Simulation summary

Formula & Space group & System & Functional & Remark & Atomic volume [Å³ per atom] & experimental value \\
\hline
monoclinic O3PdSe & P2_1/m & - & r2SCAN+rVV10 & - & 15.0 & volume 15.14 Å³/atom (193 K, diffraction) \\
TixZr1−xS3 (x = 0.1) & P2_1/m & chemically disordered alloy & r2SCAN+rVV10 & - & 20.7 & - \\
hexagonal AlN2Zr3 & P6_3/mmc & - & DFT-r2SCAN & - & 14.9 & - \\
Ti2.25Ta0.75Ge & I-4 & chemically disordered alloy & DFT-r2SCAN & - & 16.8 & - \\
trigonal La6S14Ti3 & P3 & - & DFT-r2SCAN & - & 23.9 & - \\
Y(NO3)3 & P21/c & - & r2SCAN+rVV10 & - & 12.2 & - \\
orthorhombic Cu2GeSe3 & - & - & DFT-r2SCAN & - & 21.6 & Cu2GeSe3 (Cc): volume 21.48 Å³/atom (293 K, diffraction) \\
U2O2Cl5 & Cmmm & - & DFT-r2SCAN & - & 27.0 & - \\
CuAlxIn1−xSe2 (x = 0.5) & I-42d & chemically disordered alloy & DFT-r2SCAN & - & 23.0 & - \\
HfPoS & P3m1 & - & r2SCAN+rVV10 & - & 27.4 & - \\
triclinic O8SeTe3 & P-1 & - & r2SCAN+rVV10 & - & 14.6 & volume 14.64 Å³/atom (diffraction) \\
Ca0.75Sr0.25MoO4 & I41/a & random alloy & DFT-r2SCAN & - & 13.4 & - \\
orthorhombic CdMgTe2 & Pmc2_1 & - & r2SCAN+rVV10 & - & 34.0 & - \\
orthorhombic GeO8Sn3 & Immm & - & DFT-r2SCAN & - & 11.4 & - \\
Ag2CdSiTe3S & Cm & - & r2SCAN+rVV10 & - & 28.4 & - \\
MgxSn1−xO (x = 0.631) & Fm-3m & chemically disordered alloy & DFT-r2SCAN & The cell didn't keep the structure that is given, since its atoms moved up to 1.9 Å from their sites and it was strained by 4%, so its values are those of a distorted form; The semilocal gap was 0.11 eV narrower at other k-points than at the end members' valleys, so the gap is too wide by about that & 13.2 & - \\
W10O29 & P2/m & - & DFT-r2SCAN & - & 13.8 & volume 13.67 Å³/atom (diffraction) \\
monoclinic GaSe3V & P2_1/m & - & r2SCAN+rVV10 & - & 23.1 & - \\
Cu2Cd0.25Fe0.75GeSe4 & I-42m & chemically disordered alloy & DFT-r2SCAN & - & 22.0 & - \\
GexPb1−xSe (x = 0.938) & Pnma & chemically disordered alloy & r2SCAN+rVV10 & - & 24.1 & - \\
tetragonal Ca3Cu2I2O4 & I4/mmm & - & r2SCAN+rVV10 & - & 17.5 & - \\
monoclinic S3Th & P2_1/m & - & r2SCAN+rVV10 & - & 25.6 & - \\
rhombohedral CLa2 & R-3m & - & r2SCAN+rVV10 & - & 27.6 & - \\
ScxMg1−xNi2Sn (x = 0.75) & Fm-3m & chemically disordered alloy & DFT-r2SCAN & - & 14.8 & - \\